{"compound": "monoclinic Cd2Sb2O7", "space_group": "C2/m, no. 12", "method": "LDA", "remark": "doubtful: it relaxed to a cell whose proportions differ from the given one's by over 8%", "V/N [Å³/atom]": 14.9}
{"compound": "rhombohedral Li7TaO6", "space_group": "R3, no. 146", "method": "optB88-vdW", "V/N [Å³/atom]": 9.4}
{"compound": "orthorhombic Zr2O", "space_group": "Pnnm, no. 58", "method": "PET-OMat-S (machine-learned potential)", "V/N [Å³/atom]": 16.0}
{"compound": "orthorhombic Ni3IrCo4", "space_group": "C222, no. 21", "method": "r2SCAN", "V/N [Å³/atom]": 11.3}
{"compound": "BSe", "space_group": "R-3m", "method": "rev-vdW-DF2", "remark": "doubtful: the cell may not be fully relaxed", "V/N [Å³/atom]": 16.3}
{"compound": "Pb7Sn3", "space_group": "C2/m", "system": "+2% biaxial strain in the (001) plane", "method": "HSE06", "V/N [Å³/atom]": 30.6}
{"compound": "cubic TiV2Mo", "space_group": "F-43m, no. 216", "method": "PET-OMat-S (machine-learned potential)", "V/N [Å³/atom]": 14.7}
{"compound": "rhombohedral SnTe", "space_group": "R3m, no. 160", "method": "PBEsol", "V/N [Å³/atom]": 31.1, "experiment": "SnTe (Fm-3m): volume = 31.55 Å³/atom (diffraction)"}
{"compound": "tetragonal Nb2MoCu", "space_group": "P4/mmm, no. 123", "method": "MACE-MPA-0 (machine-learned potential)", "V/N [Å³/atom]": 16.0}
{"compound": "Ti3Cu4Sn2", "space_group": "P-62m", "method": "HSE12s", "V/N [Å³/atom]": 16.0}
{"compound": "tetragonal YMn2SiP", "space_group": "I4mm, no. 107", "method": "TM", "V/N [Å³/atom]": 14.6}
{"compound": "BaTcN3", "space_group": "Cmcm", "method": "HISS+SOC", "V/N [Å³/atom]": 15.9}
{"compound": "MoNi2", "space_group": "C2/c", "method": "SOGGA", "V/N [Å³/atom]": 11.8}
{"compound": "orthorhombic Pb3SnS4", "space_group": "Amm2, no. 38", "system": "+1.6% equibiaxial strain in (001)", "method": "r2SCAN+rVV10", "V/N [Å³/atom]": 25.9}
{"compound": "CO2", "space_group": "P42/mnm", "system": "at 4 GPa", "method": "HSE06+D3", "V/N [Å³/atom]": 11.8, "experiment": "CO2 (Pa-3) at ambient pressure: volume = 14.82 Å³/atom (150 K, diffraction)"}
{"compound": "monoclinic TiSe3", "space_group": "P21/m, no. 11", "method": "LDA", "V/N [Å³/atom]": 20.1}
{"compound": "monoclinic HfZrTi2Ni4Ge4", "space_group": "Pm, no. 6", "method": "r2SCAN", "V/N [Å³/atom]": 15.7}
{"compound": "hexagonal NiLuZn", "space_group": "P-62m, no. 189", "method": "HISS", "V/N [Å³/atom]": 17.1}
{"compound": "trigonal CdPb2Se3", "space_group": "P-3m1, no. 164", "method": "SevenNet-l3i5 (machine-learned potential)", "V/N [Å³/atom]": 27.7}
{"compound": "tetragonal MoAgNi2", "space_group": "I-4m2, no. 119", "method": "AM05", "V/N [Å³/atom]": 12.9}
{"compound": "rhombohedral In2Al3N5", "space_group": "R-3m, no. 166", "system": "pressurized to 7.5 GPa", "method": "PBEsol", "V/N [Å³/atom]": 9.7}
{"compound": "rhombohedral Ti2SnC", "space_group": "R3m, no. 160", "method": "HSE12s", "V/N [Å³/atom]": 14.6}
{"compound": "tetragonal ScAlN2", "space_group": "P-4m2, no. 115", "system": "pressurized to 6 GPa", "method": "r2SCANh", "V/N [Å³/atom]": 12.0}
{"compound": "trigonal Sn3Ge4C", "space_group": "P3m1, no. 156", "system": "pressurized to 3 GPa", "method": "GFN1-xTB (tight binding)", "V/N [Å³/atom]": 22.5}